First-principles data

[r2SCAN+rVV10] Rh: mean atomic volume = 13.7 Å³ per atom; vs lab value: volume = 13.75 Å³/atom (diffraction)
[DFT-PBEsol] fluorite-type LuH2: mean atomic volume = 10.2 Å³ per atom; vs lab value: volume = 10.62 Å³/atom (diffraction)
[GFN1-xTB (tight binding)] fluorite TiO2 [Fm-3m]: mean atomic volume = 9.0 Å³ per atom; vs lab value: TiO2 (P42/mnm): volume = 10.39 Å³/atom (diffraction)
[DFT-PBEsol] ZnSe, 0.5 GPa: mean atomic volume = 22.1 Å³ per atom; vs lab value: ZnSe (F-43m) at ambient pressure: volume = 22.76 Å³/atom (diffraction)
[DFT (r2SCAN)] trigonal Hf2ZrCN2 [#156]: mean atomic volume = 12.1 Å³ per atom
[Tersoff (force field)] 2H-SiC: mean atomic volume = 10.4 Å³ per atom; vs lab value: volume = 10.34 Å³/atom (diffraction)
[PET-OMAD-S (machine-learned potential)] rocksalt CaTe, -3% (111) biaxial strain: mean atomic volume = 30.0 Å³ per atom; vs lab value: unstrained CaTe (Fm-3m): volume = 31.93 Å³/atom (diffraction)
[DFT-PBEsol] Li6BiSb [Pmmn], 2 + 2 superlattice: mean atomic volume = 17.9 Å³ per atom
[DFT (LDA)] Sc2GaN3 [P-3m1]: mean atomic volume = 10.3 Å³ per atom
[DFT-PBEsol] cubic Ca3NSb [#221], uniaxial [001] strain of +3.6%: mean atomic volume = 22.7 Å³ per atom; vs lab value: unstrained Ca3NSb (Pm-3m): volume = 22.87 Å³/atom (diffraction)
[LAK] AlN: mean atomic volume = 10.5 Å³ per atom; vs lab value: volume = 10.43 Å³/atom (diffraction)
[DFT (r2SCAN)] rock-salt HfB [Fm-3m]: mean atomic volume = 14.0 Å³ per atom
[DFT-PBE] tetragonal Na2ICl [#123]: mean atomic volume = 29.4 Å³ per atom
[DFT (r2SCAN)] ZnO [F-43m], -1% biaxial strain in the (001) plane: mean atomic volume = 11.8 Å³ per atom; vs lab value: unstrained ZnO (P63mc): volume = 11.90 Å³/atom (293 K, diffraction)
[DFT (r2SCAN)] tetragonal WGeSi [#107]: mean atomic volume = 14.2 Å³ per atom
[PET-MAD-S 1.6 (machine-learned potential)] Al [Fm-3m]: mean atomic volume = 15.9 Å³ per atom; vs lab value: volume = 16.41 Å³/atom (diffraction)
[DFT-PBEsol] CrB-type NiB: mean atomic volume = 7.8 Å³ per atom; vs lab value: volume = 8.02 Å³/atom (diffraction)
[PBEsol+D3] alpha-LiIO3: mean atomic volume = 12.3 Å³ per atom; vs lab value: volume = 13.44 Å³/atom (diffraction)
[DFT-PBE] tetragonal Sn2GeSi [#115], +3.6% (001) biaxial strain: mean atomic volume = 30.0 Å³ per atom
[GFN1-xTB (tight binding)] B3 AlP, 1 GPa: mean atomic volume = 21.2 Å³ per atom
[DFT (LDA)] C54-TiSi2: mean atomic volume = 13.5 Å³ per atom; vs lab value: volume = 14.14 Å³/atom (diffraction)
[DFT-PBE] gray tin (Sn), -1.2% (111) biaxial strain: mean atomic volume = 35.9 Å³ per atom; vs lab value: unstrained Sn (Fd-3m): volume = 34.19 Å³/atom (diffraction)
[DFT-PBEsol] tetragonal HfTiC2 [#123]: mean atomic volume = 11.2 Å³ per atom
[RPBE] C [Fd-3m], -0.8% biaxial strain in the (001) plane: mean atomic volume = 5.7 Å³ per atom; vs lab value: unstrained C (Fd-3m): volume = 5.67 Å³/atom (323 K, diffraction)
[SevenNet-0 (machine-learned potential)] rocksalt SrTe [#225], -1.2% (110) biaxial strain: mean atomic volume = 37.6 Å³ per atom
[DFT (r2SCAN)] α-Ti [#194], 12 GPa: mean atomic volume = 15.8 Å³ per atom; vs lab value: Ti (P63/mmc) at ambient pressure: volume = 17.66 Å³/atom (diffraction)
[DFT-PBE] α-Tl: mean atomic volume = 31.1 Å³ per atom; vs lab value: volume = 28.57 Å³/atom (297 K, diffraction)
[DFT-PBEsol] CaO, 5 GPa: mean atomic volume = 13.0 Å³ per atom; vs lab value: CaO (Fm-3m) at ambient pressure: volume = 13.92 Å³/atom (300 K, diffraction)
[PET-MAD-S 1.6 (machine-learned potential)] trigonal GaAl3N4 [#156]: mean atomic volume = 10.7 Å³ per atom
[DFT (r2SCAN)] 4H-Ag [#194], P63/mmc symmetry prior to optimization: mean atomic volume = 17.3 Å³ per atom; vs lab value: volume = 18.04 Å³/atom (diffraction)
[DFT-PBE] Ta2GaC MAX phase [P63/mmc]: mean atomic volume = 14.4 Å³ per atom
[DFT-PBE] cubic Ca3GeN [#221]: mean atomic volume = 22.4 Å³ per atom; vs lab value: volume = 21.53 Å³/atom (diffraction)